DFT results

Calculations on K2N2F (space group C2/m) with GGA-PBEsol yield a density of states within about 0.2 eV of the Fermi energy of 0.455 states/eV per atom. Calculations on LaAlP₂O₆ (space group R3̄m) (at p = 5 GPa) with r2SCAN+D4 yield an average volume per atom of 11 A^3/atom. Calculations on Cu₃AsS₄ (space group P4̄3m) (under biaxial strain of -2.4% in the (001) plane) with BEEF-vdW yield a density of states within about 0.2 eV of the Fermi energy of 0.384 states/eV per atom, a strain energy of 5.467 meV per atom and an average in-plane normal stress (+ tensile, − compressive) of -1.882 GPa. With optPBE-vdW, we obtain for TaO2 (space group I41/a) a hole effective mass mh* harmonically averaged over directions of 2.233 m_e. With GGA-PBEsol, we obtain for MnCu₅As (space group P4/mmm) (at p = 10 GPa) a net magnetization of 0.5 μ_B/atom. Calculations on FeIr₃ (space group Pm3̄m) (under biaxial strain of +2.25% in the (111) plane) with PBEsol+SOC yield a net magnetization of 0.0 μ_B/atom. Calculations on TiV₃Si₂C₆ (space group P3m1) with r²SCAN yield a density ρ of 4.014 g cm⁻³, a mean nearest-neighbor separation of 1.918 Å, a unit-cell parameter a of 3.161 Å, a unit cell dimension c of 15.72 Å and an average distance from the V site to its 4 nearest neighbors of 1.949 Å. Calculations on magnesium iron hydride (Mg₂FeH₆) (space group Fm3̄m) with LDA yield a heat of formation of -0.5 eV per atom. Measurements on Mg2FeH6 (Fm-3m) find a formation enthalpy of -232.2 kJ/mol. With MGGAC, we obtain for Nb₃Mn (space group P4/nmm) (remark: not the ground state) a density of states within about 0.2 eV of the Fermi energy of 1.183 states/eV per atom, a spin polarization ratio near the Fermi energy of -9.65 % and a highest spin moment of any atom of 3.662 μ_B. With r2SCAN+SOC, we obtain for Nb₄Mo₈IrRh₃ (space group Cm) (ε_biax = +3% in the (001) plane, all other strains zero) a density of states within about 0.4 eV of the Fermi energy of 1.058 states/eV per atom. With HSE06@PBE, we obtain for Ba₂BiTaO₆ (space group R3̄) (at p = 3 GPa) a calculated band-gap energy of 3.6 eV. Experimentally, Ba2BiTaO6 (R-3) has a band gap of 3.2 eV (film, 40 nm, optical absorption). Calculations on Ag2CoSnS4 (space group I-42m) with r²SCAN yield a density ρ of 4.826 g cm⁻³, a mean nearest-neighbor separation of 2.374 Å, a unit-cell parameter a of 5.458 Å, a unit cell dimension c of 12.05 Å and an average distance from the Co site to its 4 nearest neighbors of 2.296 Å.